formula; case; functional; result; experimental value
zinc-blende SiGe; -; optB86b-vdW; computed minimum direct band gap 1.499 eV; -
sinoite (disilicon dinitride oxide); under biaxial strain of -4.5% in the (010) plane; PBEsol; "a 8.529 angstrom; b-axis lattice constant 5.619 angstrom; lattice parameter c 4.649 angstrom; mass per unit volume 2.987 g cm⁻³; mean nearest-neighbor separation 1.652 angstrom; minimum distance from O to its nearest neighbors 1.620 angstrom"; "Si2N2O (Cmc21): a = 8.871, b = 5.491, c = 4.85 Å (diffraction, on the paper's own axes); unstrained Si2N2O (sinoite, Cmc21): density = 2.84 g/cm³ (calculated density)"